Task: estimate the HSE06 result for FrOsF$_6$ (R$\bar{3}$m, no. 166).
Answer: unit cell dimension a 8.266 Å, lattice constant c 8.398 Å, calculated density 5.285 g/cm³, average distance from each atom to its closest neighbor 2.053 Å, shortest F–neighbor distance in the first coordination shell 1.880 Å and longest F–neighbour distance in the first coordination sphere 1.880 Å

Q: What does r2SCAN+D3(BJ) give for C5H3ClN2O2 (P1) (at 2 GPa)?
A: The unit cell dimension a is 3.513 Å, the b is 5.651 Å, the lattice constant c is 6.833 Å, the calculated density is 1.998 g/cm³, the average distance from each atom to its closest neighbor is 1.224 Å and the shortest H–neighbor distance in the first coordination shell is 1.079 Å.
In the lab, C5H3ClN2O2 (P1) shows a = 3.76, b = 5.864, c = 7.019 Å (single crystal, 100 K, single-crystal X-ray diffraction, on the paper's own axes).

Q: What does r²SCAN give for Ca2AuCuP2 (P-6m2)?
A: The unit cell dimension a is 4.150 Å, the lattice constant c is 7.920 Å, the calculated density is 5.659 g/cm³, the average distance from each atom to its closest neighbor is 2.626 Å, the shortest P–neighbor distance in the first coordination shell is 2.396 Å and the longest P–neighbour distance in the first coordination sphere is 2.396 Å.

Task: estimate the r²SCAN result for ordered Cd$_{0.6}$Mg$_{0.4}$Se$_{0.2}$Te$_{0.8}$ (I$\bar{4}$m2, no. 119) (at 2 GPa).
Answer: unit cell dimension a 4.507 Å, lattice constant c 31.08 Å, calculated density 5.129 g/cm³, average distance from each atom to its closest neighbor 2.720 Å, shortest Se–neighbor distance in the first coordination shell 2.586 Å and longest Se–neighbour distance in the first coordination sphere 2.586 Å